DFT results

Na2Li2Cd2Se3S (C2)
functional: PET-MAD-S 1.6 (machine-learned potential)
remark: without LO-TO splitting
highest optical phonon frequency at Γ: 376 cm⁻¹

Zn-Pd-Ag compound Zn3PdAg (C2/c), at 5 GPa
functional: r²SCAN
remark: without LO-TO splitting
highest optical phonon frequency at Γ: 226 cm⁻¹

Al5P3BiSb (R3m), +3.6% shear strain between [1-100] and [0001]
functional: GGA-PBEsol
remark: without LO-TO splitting
highest optical phonon frequency at Γ: 432 cm⁻¹

SnCl3Br (Pmn2_1)
functional: optB88-vdW
remark: without LO-TO splitting
highest optical phonon frequency at Γ: 351 cm⁻¹

InSb-IV (Cmcm), -1.2% uniaxial strain along [001]
functional: r²SCAN
remark: doubtful: it relaxed to a cell whose proportions differ from the given one's by over 8%; without LO-TO splitting
highest optical phonon frequency at Γ: 161 cm⁻¹
observed: unstrained InSb (zinc blende, F-43m): highest zone-centre phonon 180 cm⁻¹ (Raman spectroscopy)

LiFeF6 (lithium iron fluoride) (P312), on the lattice of LiRuF6
functional: GAM
remark: without LO-TO splitting
highest optical phonon frequency at Γ: 589 cm⁻¹

In2N (indium nitride) (P6_3mc)
functional: HSE
remark: without LO-TO splitting
highest optical phonon frequency at Γ: 343 cm⁻¹

Ba2SrAs2 (barium strontium arsenide) (P-3m1)
functional: GGA-PBEsol
remark: without LO-TO splitting
highest optical phonon frequency at Γ: 144 cm⁻¹

GeSn2 (P3m1), +3% uniaxial strain along [0001]
functional: SevenNet-0 (machine-learned potential)
remark: without LO-TO splitting
highest optical phonon frequency at Γ: 202 cm⁻¹

Sr2Fe3O5 (strontium iron oxide) (Cmmm)
functional: r²SCAN
remark: without LO-TO splitting
highest optical phonon frequency at Γ: 535 cm⁻¹

Ba2CdWO6 (I4/m), at 4 GPa
functional: r²SCAN
remark: without LO-TO splitting
highest optical phonon frequency at Γ: 855 cm⁻¹
observed: Ba2CdWO6 (Fm-3m) at ambient pressure: highest zone-centre phonon 845 cm⁻¹ (powder, Raman)

Ga3AlN4 (I-42m), -1.2% biaxial strain in the (001) plane
functional: r²SCAN
remark: without LO-TO splitting
highest optical phonon frequency at Γ: 728 cm⁻¹

ZrTiSe4 (P2/m), -1% uniaxial strain along [010]
functional: HSE06+D3(BJ)
remark: without LO-TO splitting
highest optical phonon frequency at Γ: 313 cm⁻¹

ordered Na0.5Li0.5O (P-6m2)
functional: DFT-LDA
remark: without LO-TO splitting
highest optical phonon frequency at Γ: 731 cm⁻¹

BSi2As (I-42d), +1.5% biaxial strain in the (001) plane, other dimensions held
functional: PET-MAD-S 1.6+D3(BJ) (machine-learned potential)
remark: without LO-TO splitting
highest optical phonon frequency at Γ: 718 cm⁻¹

AgPN2 (I-42d)
functional: GAM
remark: without LO-TO splitting
highest optical phonon frequency at Γ: 1098 cm⁻¹

Ti2HgI2Br2 (C2/m)
functional: PET-OMAD-S (machine-learned potential)
remark: without LO-TO splitting
highest optical phonon frequency at Γ: 285 cm⁻¹

Mg3Zn2STe4 (Cm)
functional: r²SCAN
remark: without LO-TO splitting
highest optical phonon frequency at Γ: 323 cm⁻¹

Sn (Cmcm)
functional: r²SCAN
remark: without LO-TO splitting
highest optical phonon frequency at Γ: 205 cm⁻¹
observed: Sn (β-Sn, I41/amd): highest zone-centre phonon 126.6 cm⁻¹ (Γ5 mode, zero-pressure value of fit to pressure data, Raman spectroscopy)

In4P3As (P3m1)
functional: r²SCAN
remark: without LO-TO splitting
highest optical phonon frequency at Γ: 332 cm⁻¹

TiZr2N (titanium zirconium nitride) (Immm)
functional: HSE
remark: without LO-TO splitting
highest optical phonon frequency at Γ: 634 cm⁻¹

K2Li4PSb (Pmm2)
functional: HISS
remark: without LO-TO splitting
highest optical phonon frequency at Γ: 462 cm⁻¹

TaCo (Pm-3m)
functional: DFT-LDA
remark: not the ground state; doubtful; without LO-TO splitting
highest optical phonon frequency at Γ: 162 cm⁻¹

triclinic CuWO4 (P-1)
functional: r²SCAN
remark: not the ground state; without LO-TO splitting
highest optical phonon frequency at Γ: 897 cm⁻¹
observed: highest zone-centre phonon 906 cm⁻¹ (single crystal, Raman scattering)